Au₂P (Fd3̄m, #227) by GGA-PBEsol => DOS near EF (about ±0.2 eV) 0.259 states/eV per atom
ReWS₃Te (P3m1, #156), at the lattice parameters of VReS₃Te by PBE+D3(BJ) => DOS near EF (about ±0.2 eV) 0.448 states/eV per atom, spin polarization near the Fermi level 2.56 %, highest spin magnetic moment among all atomic sites 0.185 μB
anti-CdI2-type Ti₂O (P3̄m1, #164) by rev-vdW-DF2 => DOS near EF (about ±0.2 eV) 0.366 states/eV per atom
Cd₅Mg₃La₂ (Amm2, #38) by GGA-PBEsol => DOS near EF (about ±0.2 eV) 0.687 states/eV per atom
Al₂PtIr (P4/mmm, #123), at the lattice parameters of CoPtAl₂ by GGA-PBEsol => DOS near EF (about ±0.2 eV) 0.491 states/eV per atom, average Fermi velocity 4.295 10⁵ m/s, direction-averaged Drude plasma frequency 5.942 eV, in-plane Drude plasma frequency 6.162 eV, free-carrier plasma energy in the c direction 5.475 eV, direction-averaged ρλ 10.02 10⁻¹⁶ Ω m²
corundum-type Ti₂O₃, (0001) biaxial strain, ε∥ = +3%, ε⊥ = 0 by GFN1-xTB (tight binding) => DOS near EF (about ±0.2 eV) 1.978 states/eV per atom, E(ε) − E(0) 19.18 meV per atom, mean in-plane stress σ∥ (positive = tensile) 9.566 GPa
PtIrSi₂ (Pmc2₁, #26), [010], [100] shear strain component = +5.4% by LDA => DOS near EF (about ±0.2 eV) 0.155 states/eV per atom
PbSiGe2 (P2) by LDA => DOS near EF (about ±0.2 eV) 0.443 states/eV per atom, average Fermi velocity 9.489 10⁵ m/s
Ga₂Li₂Se₃Te (R3m, #160) by optB88-vdW => DOS near EF (about ±0.2 eV) 0.513 states/eV per atom
white tin (Sn) by LDA => DOS near EF (about ±0.2 eV) 0.471 states/eV per atom, average Fermi velocity 12.84 10⁵ m/s
InAg₂SbO₅ (P4mm, #99) by r2SCAN+rVV10 => DOS near EF (about ±0.2 eV) 0.484 states/eV per atom
VMoS₄ (P6̄m2, #187) by LDA => DOS near EF (about ±0.2 eV) 0.458 states/eV per atom, spin polarization near the Fermi level -18.85 %, highest spin magnetic moment among all atomic sites 0.334 μB
B2 TiCo (Pm-3m) by GGA-PBE (remark: doubtful) => DOS near EF (about ±0.2 eV) 1.433 states/eV per atom, average Fermi velocity 3.091 10⁵ m/s
CGeSi4 (Imm2), +3% uniaxial strain along [100], other dimensions held by GFN1-xTB (tight binding) => DOS near EF (about ±0.2 eV) 0.040 states/eV per atom, E(ε) − E(0) 9.543 meV per atom, uniaxial normal stress (compression negative) 5.463 GPa
CuCrSeTe (P3m1, #156) by r²SCAN => DOS near EF (about ±0.2 eV) 0.204 states/eV per atom, average Fermi velocity 3.530 10⁵ m/s, spin polarization near the Fermi level 70.31 %, highest spin magnetic moment among all atomic sites 3.295 μB
Co₂NiSi (Fm3̄m, #225) by LDA => DOS near EF (about ±0.2 eV) 1.414 states/eV per atom, average Fermi velocity 1.687 10⁵ m/s, spin polarization near the Fermi level -55.41 %, highest spin magnetic moment among all atomic sites 0.533 μB
FeLaO₃ (Pm3̄m, #221) by GGA-PBE => DOS near EF (about ±0.2 eV) 0.485 states/eV per atom, spin polarization near the Fermi level -64.12 %, highest spin magnetic moment among all atomic sites 2.364 μB [experiment: FeLaO3 (orthorhombic perovskite, Pnma): ordered moment = 3.9 μB (for Fe)]
Ni₃Co₃FeMn (P4mm, #99) by GGA-PBEsol => DOS near EF (about ±0.2 eV) 1.143 states/eV per atom, spin polarization near the Fermi level -9.26 %, highest spin magnetic moment among all atomic sites 2.691 μB
3R-TaS₂ by optB88-vdW => DOS near EF (about ±0.2 eV) 0.762 states/eV per atom, average Fermi velocity 2.671 10⁵ m/s, direction-averaged Drude plasma frequency 3.005 eV, in-plane Drude plasma frequency 3.653 eV, free-carrier plasma energy in the c direction 0.638 eV, direction-averaged ρλ 16.21 10⁻¹⁶ Ω m² [experiment: TaS2 (P63/mmc): plasma energy = 2.98 eV (roughly, in the basal plane, from the integrated optical conductivity, on a single crystal), plasma energy = 2.98 eV (single crystal, in the basal plane, in-plane reflectivity)]
NiCo₃Mn (R3m, #160) by r²SCAN => DOS near EF (about ±0.2 eV) 0.702 states/eV per atom, spin polarization near the Fermi level -59.21 %, highest spin magnetic moment among all atomic sites 3.518 μB
L12 Pd₃La by SCAN => DOS near EF (about ±0.2 eV) 0.231 states/eV per atom, average Fermi velocity 7.878 10⁵ m/s
Nb₃HfN₄ (Imm2, #44), +2% biaxial strain parallel to (100) by GGA-PBEsol => DOS near EF (about ±0.2 eV) 0.348 states/eV per atom, E(ε) − E(0) 16.80 meV per atom, mean in-plane stress σ∥ (positive = tensile) 12.45 GPa
Al₂Ga₂Ca (C2/m, #12) by rVV10 (remark: doubtful) => DOS near EF (about ±0.2 eV) 0.245 states/eV per atom
Si₃C (R3m, #160) by rSCAN => DOS near EF (about ±0.2 eV) 0.164 states/eV per atom, average Fermi velocity 6.476 10⁵ m/s
AgNb (P4/nmm, #129) by r²SCAN => DOS near EF (about ±0.2 eV) 0.744 states/eV per atom
PbInSi (P6₃/mmc, #194) by AM05 => DOS near EF (about ±0.2 eV) 0.543 states/eV per atom
CuSbTe₂ (R3m, #160), at a pressure of 6 GPa by GGA-PBE => DOS near EF (about ±0.2 eV) 0.536 states/eV per atom, average Fermi velocity 6.896 10⁵ m/s
Hf₂CN (P4/mmm, #123), (100) biaxial strain, ε∥ = +3%, ε⊥ = 0 by WC => DOS near EF (about ±0.2 eV) 0.241 states/eV per atom, average Fermi velocity 8.498 10⁵ m/s
FeRuBi₂O₆ (C2/m, #12) by SCAN => DOS near EF (about ±0.2 eV) 0.303 states/eV per atom, spin polarization near the Fermi level -90.32 %, highest spin magnetic moment among all atomic sites 4.028 μB
Th2Sn (I4/mcm) by r2SCAN+SOC => DOS near EF (about ±0.2 eV) 0.699 states/eV per atom
LaCeMg₂ (Fm3̄m, #225) by LDA => DOS near EF (about ±0.2 eV) 3.447 states/eV per atom, average Fermi velocity 0.936 10⁵ m/s, spin polarization near the Fermi level 66.25 %, highest spin magnetic moment among all atomic sites 0.771 μB
RuIrO3 (R3c) by GGA-PBE => DOS near EF (about ±0.2 eV) 0.442 states/eV per atom